First-principles data

rhombohedral TiCu intermetallic (space group R-3m)
functional: r2SCAN meta-GGA
remark: doubtful: it includes the strain energy of another functional's geometry
E_f: 0.16 eV atom⁻¹
observed: TiCu (P4/nmm): formation enthalpy = -19.2 kJ/mol (powder, high-temperature calorimetry)

trigonal Ta3NbS7Se (space group P3m1)
functional: r2SCAN+SOC
remark: doubtful: it includes the strain energy of another functional's geometry
E_f: -1.16 eV atom⁻¹

TaMoSn2S8 (space group Pmm2)
functional: rev-vdW-DF2
remark: doubtful: it relaxed to a cell whose proportions differ from the given one's by over 8%
E_f: -0.54 eV atom⁻¹

hexagonal titanium indium aluminum carbide Ti4InAlC2 (space group P-6m2)
functional: DFT (PBEsol)
E_f: -0.76 eV atom⁻¹

Zr4CdSnC2 (space group P-6m2)
functional: DFT (PBE)
E_f: -0.75 eV atom⁻¹

trigonal AlBNAs (space group P3m1)
functional: LAK
remark: doubtful: it includes the strain energy of another functional's geometry
E_f: 0.03 eV atom⁻¹

rhombohedral K2NiTe2O6 (space group R-3m)
functional: PBE+U
E_f: -1.64 eV atom⁻¹

hexagonal ScMn6Sn6 intermetallic (space group P6/mmm), FM ordering
functional: DFT (PBEsol)
E_f: -0.17 eV atom⁻¹

rhombohedral lithium silver fluoride LiAgF2 (space group R-3m)
functional: DFT (PBEsol)
E_f: -1.95 eV atom⁻¹

orthorhombic PtAgCuAl intermetallic (space group Pmmm)
functional: r2SCAN meta-GGA
E_f: -0.37 eV atom⁻¹

cubic GaPb3 intermetallic (space group Fm-3m)
functional: DFT (PBE)
E_f: 0.08 eV atom⁻¹

hexagonal erbium neodymium nickel phosphide ErNdNiP2 (space group P6_3mc)
functional: DFT (PBE)
E_f: -1.35 eV atom⁻¹